Simulation summary

When Al1 P1 S1 Zn1 (Cm) is calculated with PET-OMat-S (machine-learned potential), the average volume per atom is 21 Å³/atom.

We ran r²SCAN+rVV10 on Sr3NiAu (C2/m) and found that its average volume per atom is 34 Å³/atom.

We ran PBEsol on LiBa3SrB3N6 (R-3m) and found that its average volume per atom is 16 Å³/atom.

When MgZrNi2 (Fm-3m) is calculated with EAM (force field), the average volume per atom is 16 Å³/atom.

We ran PET-OMAD-S (machine-learned potential) on Ru2 V1 Zn1 (Immm) and found that its average volume per atom is 13 Å³/atom.

We ran SevenNet-0 (machine-learned potential) on Ir3 Mg1 V2 (P4/mmm) and found that its average volume per atom is 15 Å³/atom.

We ran PBEsol on Hg1 S3 Se2 Zn4 (Imm2) and found that its average volume per atom is 22 Å³/atom.

We ran HSE06 on Al1 Bi1 Ga2 N4 (Ama2) and found that its average volume per atom is 13 Å³/atom.

When In1 La1 Pd1 Pt1 (R3m) is calculated with r²SCAN, the average volume per atom is 22 Å³/atom.

We ran r²SCAN on Cu6 Pt1 (R-3m) and found that its average volume per atom is 12 Å³/atom.

We ran r²SCAN on baryte (BaSO4) and found that its average volume per atom is 15 Å³/atom. Experiment gives it a volume of 14.45 Å³/atom (diffraction).

We ran BEEF-vdW on In1 Mn1 (P4/mmm) and found that its average volume per atom is 18 Å³/atom.

We ran r²SCAN on Mn1 Ta2 W1 (P4/mmm) and found that its average volume per atom is 16 Å³/atom.

When La2 O6 W1 (Pmn21) is calculated with r²SCAN, the average volume per atom is 15 Å³/atom. As measured, it has a volume of 15.04 Å³/atom (298 K, diffraction).

We ran PET-MAD-S 1.6+D3(BJ) (machine-learned potential) on Cd2 S2 Te3 Zn3 (Cm) and found that its average volume per atom is 27 Å³/atom.

We ran r²SCAN on S3 Te1 Zn4 (R3m) and found that its average volume per atom is 22 Å³/atom.

When Ag3 Ba2 Ga4 Pd1 (P-4m2) is calculated with HSE06, the average volume per atom is 23 Å³/atom.

We ran LDA on F4 K1 O2 Os1 Rb1 (Cm) and found that its average volume per atom is 14 Å³/atom.

We ran r²SCAN on In1 Sc2 Se1 (R-3m) and found that its average volume per atom is 22 Å³/atom.

We ran BLYP on Zr3CoNi2Al3 (P-62m) and found that its average volume per atom is 17 Å³/atom.

When Cd4Hg4TeS7 (P1) is calculated with PBEsol, the average volume per atom is 26 Å³/atom.

When Rh12 Sb1 V3 (Im-3m) is calculated with PBEsol, the average volume per atom is 14 Å³/atom.

When P4 Ru1 Sn4 (P1) is calculated with r²SCAN, the average volume per atom is 22 Å³/atom.

When Mg1 O5 Sr1 Zn3 (Cm) is calculated with MACE-MPA-0 (machine-learned potential), the average volume per atom is 12 Å³/atom.